[DFT (r2SCAN)] double perovskite La2NiO6Pt, ferromagnetically ordered: cell length a = 5.559 Å, b lattice parameter = 5.673 Å, cell length c = 9.645 Å, density = 8.368 g cm⁻³, average distance from each atom to its closest neighbor = 2.110 Å, conventional unit cell angle β = 125.0 deg; vs expt.: La2NiO6Pt (P21/c): a = 5.574, b = 5.63 Å (X-ray powder Rietveld, on the paper's own axes)
[DFT (PBEsol)] Rh3Ni7 [C2/m], +2% biaxial strain in the (100) plane (remark: doubtful): magnetic moment = 0.66 μB/atom
[DFT-LDA] Ge3S4SeTe, nanosheet (remark: doubtful): ionization energy = 5.73 eV
[DFT-LDA] RuCoPtAl [F-43m]: calculated bandgap energy = 0.00 eV